monoclinic samarium(III) oxide
functional: r2SCAN meta-GGA
volume: 14.9 A^3/atom
expt.: volume = 14.97 Å³/atom (diffraction)